Q: What does DFT-HSE06 give for ZrCeSr2O6 (R3, no. 146)?
A: The calculated Eg (direct) is 4.29 eV and the calculated band gap with SOC is 4.13 eV.

Task: estimate the DFT-HSE06 result for USrBa2O6 (I4/mmm, no. 139) (spin-paired calculation).
Answer: calculated Eg (direct) 4.22 eV and ρ 6.54 g cm⁻³

Task: estimate the DFT-HSE06 result for ZnLuAsO (R-3m, no. 166).
Answer: formation energy from the elements -1.87 eV per atom

Q: What does DFT-r2SCAN give for Sn4Al7Mg4Na15O30 (C2, no. 5)?
A: The formation energy from the elements is -2.44 eV per atom.

Q: What does r2SCAN+rVV10 give for Hg3Cs6F2 (P4/mbm, no. 127)?
A: The max. atomic moment is 0.06 μB, the magnetization is 0.02 T and the magnitude of the spin polarization at the Fermi level is 17 %.

Q: What does DFT-r2SCAN give for the NiMg3Li2(0001) surface (P-3m1, no. 164) (spin-paired calculation)?
A: The work function is 3.27 eV.

Q: What does DFT-r2SCAN give for AlAu2Ir2Ti2 (Amm2, no. 38)?
A: The modulus of rigidity (G) is 69 GPa and the E is 185 GPa.

Q: What does DFT-r2SCAN give for VCsTeO6 (Ima2, no. 46)?
A: The ρ is 5.27 g cm⁻³, the signed distance to the hull of all other phases (positive above) is -31 meV per atom and the E_coh is 4.63 eV per atom.

Q: What does r2SCAN+rVV10 give for the In7Cl9(100) surface (Pa-3, no. 205)?
A: The E_vac − E_VBM is 5.62 eV.

Task: estimate the DFT-r2SCAN result for the Co3Ta(0001) surface (P6_3/mmc, no. 194).
Answer: E_surf 2.66 J/m^2

Task: estimate the DFT-r2SCAN result for CaSc2O (P4/nmm).
Answer: volume per atom 19.4 A^3/atom

Q: What does r2SCAN+rVV10 give for Cu2SiSe3 (P2_1/c, no. 14)?
A: The volume per atom is 20.3 A^3/atom.

Q: What does r2SCANh give for Ba23PbMo8O48 (P1)?
A: The calculated electronic band gap is 3.18 eV.

Q: What does r2SCAN+rVV10 give for Zn5CuS5I (Pmc2_1, no. 26)?
A: The total magnetic moment per atom is 0.00 μB/atom.

Experimentally, Ga1.5Fe0.5O3 (alloy, C2/m) has a band gap of 2.78 eV (film, doped, optical transmission).
Q: What does r2SCAN+U give for Ga3FeO6 (P2_1/m, no. 11)?
A: The calculated electronic band gap is 3.10 eV.

Q: What does DFT-PBEsol give for the Ir2VTi3O(110) surface (Fd-3m, no. 227)?
A: The E_surf is 2.49 J/m^2.